Simulation summary

HSE06 run on ScNbSi (P4/nmm, no. 129) finished: calculated energy band gap = 0.00 eV
EAM (force field) run on Ni2Al (Cmc2_1, no. 36), at 2.5 GPa finished: minimum optical phonon frequency ω_min at the Γ point (imaginary modes negative) = 78.20 cm⁻¹
r2SCAN run on Cd4MnSe2Te3 (Imm2) (remark: not the ground state) finished: net magnetic moment μ = 0.50 μB per atom
PBEsol+D3(BJ) run on BaHN (I4mm, no. 107) finished: hole conductivity effective mass (directional harmonic mean) = 0.734 mₑ
HSE06 run on YAg2Zn2 (I4/mmm, no. 139), -2.4% biaxial strain in the (110) plane finished: minimum optical phonon frequency ω_min at the Γ point (imaginary modes negative) = 91.38 cm⁻¹
PBEsol run on CdZn4Te5 (R3m, no. 160) finished: calculated lowest direct band-gap energy E_dir = 0.906 eV
LDA run on 8H-silicon carbide, +1.5% uniaxial strain along [0001] finished: calculated energy band gap = 1.67 eV [experimental value: unstrained SiC (8H, P63mc): band gap = 2.86 eV (indirect, exciton gap)]
PBEsol run on CaVZnF6 (P312, no. 149), on the lattice of SrVZnF6 finished: net magnetic moment μ = 0.33 μB per atom
HISS run on Ta3Nb3Ru2 (I4mm, no. 107) finished: mean atomic volume = 16.7 Å³ per atom
r2SCAN run on Sn2V2CGe3 (Pmm2) (remark: doubtful: it relaxed to a cell whose proportions differ from the given one's by over 8%; without LO-TO splitting) finished: highest-frequency Γ mode without LO–TO splitting = 615 cm⁻¹
r2SCAN+rVV10 run on ScGaAl2N4 (Pmm2, no. 25) (remark: doubtful) finished: hole conductivity effective mass (directional harmonic mean) = 0.890 mₑ
MS-B86bl run on RbScO2 (P4/nmm, no. 129), at 3 GPa finished: mean atomic volume = 17.6 Å³ per atom [experimental value: RbScO2 (P63/mmc) at ambient pressure: volume = 14.63 Å³/atom (diffraction)]